Simulation summary

Formula & Symmetry & System & Theory & Result & experiment \\
\hline
YNiGa4 & Cmcm & (150) surface, no spin & r2SCAN & WF 4.16 eV & - \\
Zr9S2 & I41/amd & - & r2SCAN & average volume per atom 21.0 Å³/atom & volume = 20.77 Å³/atom (diffraction) \\
InGa31O48 & P1 & - & r2SCANh & formation enthalpy -2.02 eV atom⁻¹ & - \\
PtSi₆₄ & No. 166 & Znᵢ & the study of a defect (r2SCAN, against HSE06's band edges) & defect formation energy E_f (EF at midgap, most favorable chemical potentials) 2.44 eV; interstitial E_f at EF = Eg/2 (elemental chemical potential) 2.03 eV & - \\
Te2SeO7 & Pmn21 & - & r2SCAN & magnetization M 0.00 Bohr magnetons per atom & - \\
CaSm16Zn7Sb32 & I-42m & no spin & r2SCAN+rVV10 & ρ 7.38 g/cc; N(EF) 0.378 per eV per atom & - \\
cryolite-type sodium yttrium chloride & - & - & HSE06 & calculated Eg (direct) 6.67 eV & - \\
MnB₁₂S₁₁O₅₄ & No. 1 & - & r2SCAN+rVV10 & bulk modulus K 41 GPa & - \\
Chevrel phase Mo₆InS₈ & - & - & r2SCAN & bulk modulus K 71 GPa & - \\
TaMoB & Cmcm & (101) surface & r2SCAN & WF 4.64 eV & - \\
Cd16Be7RhO24 & P1 & - & r2SCAN & magnetization M 0.00 Bohr magnetons per atom & - \\
Sn₃BaO₇ & No. 190 & - & HSE06 & magnetization M 0.00 Bohr magnetons per atom & - \\